DFT results

TlHF2 [R-3m] by LDA => calculated energy band gap 3.59 eV
Pt3Ag2Cu [#164], uniaxially strained by -1% along [11-20] by HSE12s => calculated energy band gap 0.00 eV
InAl4P5 [R3m] by SOGGA => calculated energy band gap 0.91 eV
SrIrAl4Si2 [#123], at the lattice parameters of CaIrAl4Si2 by HISS+SOC => calculated energy band gap 0.00 eV
YCuOSe [#129], at 5 GPa by mBEEF => calculated energy band gap 2.08 eV; vs measured: YCuOSe (tetragonal layered LaCuOS-type, P4/nmm) at ambient pressure: band gap = 2.58 eV (powder, diffuse reflectance)
Zr8Pt2AgAu [#139], -0.8% (100) biaxial strain by r2SCAN-L => calculated energy band gap 0.00 eV
Co2NiSi3P6 [#5], -1.2% (010) biaxial strain by r2SCAN => calculated energy band gap 0.00 eV
In2CdF4 [#139], +3.6% (001) biaxial strain by r2SCAN+rVV10 => calculated energy band gap 1.14 eV
Ca2TaO3 [#12] by HSE06 (remark: doubtful: a missing or small moment may come from starting with too little spin, or none) => calculated energy band gap 0.00 eV
AlNbO4 [I41md], +0.75% shear strain between [001] and [100] by AM05 => calculated energy band gap 1.91 eV
LaInSeS [#6], at the lattice parameters of LaAlSeS by PBEsol (remark: doubtful: the gap is so narrow that the bands may be crossed or inverted) => calculated energy band gap 0.04 eV
WTaAl10 [#149] by HISS => calculated energy band gap 0.00 eV
In2Al5As6Sb [#160] by HSE06 => calculated energy band gap 0.39 eV
MnO [Cmc21] by HSEsol (remark: doubtful: it relaxed to a cell whose proportions differ from the given one's by over 8%) => calculated energy band gap 1.85 eV; vs measured: MnO (Fm-3m): band gap = 3.6 eV (298 K)
YSc2In2N5 [Cm], +3% biaxial strain in the (001) plane by HSE06 => calculated energy band gap 2.30 eV
FeB-type TiSi [#62], +1.6% (100) biaxial strain by vdW-DF2 => calculated energy band gap 0.00 eV; vs measured: unstrained TiSi (Pnma): band gap = 0 eV (metallic, no gap)
NbNiCu2 [P4mm] by PBEsol => calculated energy band gap 0.00 eV
Cu2Ga2Se3Te [#5], strained +1.2% in shear between [100] and [010] by HSE06 => calculated energy band gap 1.31 eV
LaZrCo2Si2 [P-3m1], -1% biaxial strain in the (0001) plane by HSE12s+SOC => calculated energy band gap 0.00 eV
Rb2GeSeTe [P21/m], on the lattice of K2GeSeTe by HSE06 => calculated energy band gap 1.36 eV
stannite-type Cu2ZnGeSe4, strained +5.4% in shear between [001] and [100] by BEEF-vdW => calculated energy band gap 0.00 eV; vs measured: unstrained Cu2ZnGeSe4 (phase not stated): band gap = 1.63 eV (direct)
CaSnSe2 [#166] by r2SCAN0 => calculated energy band gap 2.23 eV
K2MgPbTe4 [#121] by PBEsol => calculated energy band gap 0.00 eV
MnP-type PdSi [#62], -3.6% strain along the [001] axis, no transverse cell relaxation by HSE06 => calculated energy band gap 0.00 eV; vs measured: unstrained PdSi (B31, Pnma): band gap = 0 eV (a metal, no gap)
RbHI2 [C2/c], on the lattice of CsHI2 by HSE06 => calculated energy band gap 4.65 eV
NaBiTe2 [R3m], on the lattice of InBiTe2 by vdW-DF3-opt2 => calculated energy band gap 0.90 eV
TaNb [#67], at the lattice parameters of TaW by HSE06 => calculated energy band gap 0.00 eV
Sr2MnSnO6 [I4/m], +1.2% biaxial strain in the (001) plane by r2SCAN+rVV10 => calculated energy band gap 1.12 eV
AuPd2Sn [#156] by HSEsol+SOC => calculated energy band gap 0.00 eV
Sn2HgO2Cl2 [C2/m] by r2SCAN => calculated energy band gap 2.25 eV
TiNb2 [#194] by SCAN => calculated energy band gap 0.00 eV
ZrAgAu [#107] by r2SCAN => calculated energy band gap 0.00 eV